{"compound": "HfO2", "space_group": "Pca21", "system": "-0.8% uniaxial strain along [010]", "method": "PET-MAD-S 1.6+D3(BJ) (machine-learned potential)", "mean atomic volume [Å³ per atom]": 11.0, "experiment": "unstrained HfO2 (P21/c): volume 11.53 Å³/atom (diffraction)"}
{"compound": "AlZnScO4", "space_group": "R3m", "method": "PBE", "mean atomic volume [Å³ per atom]": 11.1}
{"compound": "SnPbO3", "space_group": "Cmcm", "method": "MACE-MPA-0+D3(BJ) (machine-learned potential)", "mean atomic volume [Å³ per atom]": 14.3, "experiment": "SnPbO3 (Fd-3m): volume 15.39 Å³/atom (diffraction)"}
{"compound": "InSc6N7", "space_group": "R-3m", "method": "optB88-vdW", "mean atomic volume [Å³ per atom]": 11.7}
{"compound": "SnAg3", "space_group": "P-6m2", "system": "7.5 GPa", "method": "LDA", "mean atomic volume [Å³ per atom]": 17.0, "experiment": "SnAg3 (Pmmn) at ambient pressure: volume 18.49 Å³/atom (diffraction)"}
{"compound": "GeSiO4", "space_group": "F-43m", "method": "rigid-ion Morse (force field)", "mean atomic volume [Å³ per atom]": 18.9}
{"compound": "Ir5Ru", "space_group": "C2/m", "system": "uniaxial [001] strain of -2.4%", "method": "MACE-MPA-0 (machine-learned potential)", "mean atomic volume [Å³ per atom]": 14.1}
{"compound": "umangite (Cu3Se2)", "system": "-1% biaxial strain parallel to (001)", "method": "PBE", "mean atomic volume [Å³ per atom]": 17.7, "experiment": "unstrained Cu3Se2 (P-421m): volume 17.56 Å³/atom (diffraction)"}
{"compound": "ordered InAs0.5Sb0.5", "space_group": "P-4m2", "method": "LDA", "mean atomic volume [Å³ per atom]": 30.6}
{"compound": "Sn6Mn6Hf", "space_group": "P6/mmm", "method": "PBE", "mean atomic volume [Å³ per atom]": 17.4}
{"compound": "AlB2-type ZrB2", "method": "PBEsol", "mean atomic volume [Å³ per atom]": 10.1, "experiment": "volume 10.18 Å³/atom (diffraction)"}
{"compound": "Ni3BP", "space_group": "Cmcm", "method": "PBE", "mean atomic volume [Å³ per atom]": 10.4}
{"compound": "ZrTi9Ge6", "space_group": "Amm2", "method": "PBE", "mean atomic volume [Å³ per atom]": 16.6}
{"compound": "ordered Ge0.9Si0.1", "space_group": "R3m", "method": "PBEsol", "mean atomic volume [Å³ per atom]": 22.5}
{"compound": "B2 AgLi", "method": "SevenNet-l3i5 (machine-learned potential)", "mean atomic volume [Å³ per atom]": 16.2, "experiment": "volume 15.90 Å³/atom (diffraction)"}
{"compound": "CuAu-ordered In0.5Ga0.5Sb", "system": "-1% biaxial strain parallel to (001)", "method": "LDA", "mean atomic volume [Å³ per atom]": 30.4}
{"compound": "SnTi2PbO6", "space_group": "P4/mmm", "system": "1.5 GPa", "method": "PET-OMat-S (machine-learned potential)", "mean atomic volume [Å³ per atom]": 12.3}
{"compound": "Hf3Sc2C4O", "space_group": "R3m", "method": "PBEsol", "mean atomic volume [Å³ per atom]": 12.2}
{"compound": "Ag3AsS3", "space_group": "C2/c", "system": "uniaxial [001] strain of -3%", "method": "SevenNet-0 (machine-learned potential)", "mean atomic volume [Å³ per atom]": 22.5, "experiment": "unstrained Ag3AsS3 (C2/c): volume 21.45 Å³/atom (diffraction)"}
{"compound": "ordered In0.75Al0.25P0.75As0.25", "space_group": "P3m1", "method": "PBEsol", "mean atomic volume [Å³ per atom]": 24.7}
{"compound": "MgCd2S2Se", "space_group": "Imm2", "method": "PET-MAD-S 1.6 (machine-learned potential)", "mean atomic volume [Å³ per atom]": 25.5}
{"compound": "2H-WTe2", "space_group": "P63/mmc", "method": "r²SCAN+rVV10", "mean atomic volume [Å³ per atom]": 25.7}
{"compound": "scheelite WSrO4", "method": "PBEsol", "mean atomic volume [Å³ per atom]": 14.5}
{"compound": "TiSi3O8", "space_group": "C2/m", "method": "SevenNet-l3i5 (machine-learned potential)", "mean atomic volume [Å³ per atom]": 8.6}
{"compound": "CsCl-type KI", "method": "PBEsol", "mean atomic volume [Å³ per atom]": 37.9, "experiment": "KI (Fm-3m): volume 43.78 Å³/atom (diffraction)"}
{"compound": "Al2CuNi", "space_group": "Imm2", "system": "uniaxial [001] strain of +0.5%", "method": "PET-MAD-S 1.6 (machine-learned potential)", "mean atomic volume [Å³ per atom]": 12.8}
{"compound": "AgZr2", "space_group": "Cmmm", "method": "PBE", "mean atomic volume [Å³ per atom]": 20.9, "experiment": "AgZr2 (I4/mmm): volume 21.08 Å³/atom (diffraction)"}
{"compound": "GaLiS2", "space_group": "P-3m1", "system": "+1.5% biaxial strain parallel to (0001)", "method": "PET-OMAD-S+D3(BJ) (machine-learned potential)", "mean atomic volume [Å³ per atom]": 15.9, "experiment": "unstrained GaLiS2 (Pna21): volume 20.01 Å³/atom (diffraction)"}
{"compound": "Ca4CI4", "space_group": "I4/mmm", "system": "3 GPa", "method": "r²SCAN", "mean atomic volume [Å³ per atom]": 27.8}
{"compound": "ordered MoS0.5Se1.5", "space_group": "Imm2", "system": "+2% biaxial strain parallel to (010)", "method": "LDA", "mean atomic volume [Å³ per atom]": 19.6}
{"compound": "pseudobrookite-type Ti2MgO5", "system": "-1% biaxial strain parallel to (100)", "method": "PBEsol", "mean atomic volume [Å³ per atom]": 11.2, "experiment": "unstrained Ti2MgO5 (Cmcm): volume 11.37 Å³/atom (diffraction)"}
{"compound": "TiVO3", "space_group": "Pm-3m", "system": "4 GPa", "method": "PBEsol", "mean atomic volume [Å³ per atom]": 10.7}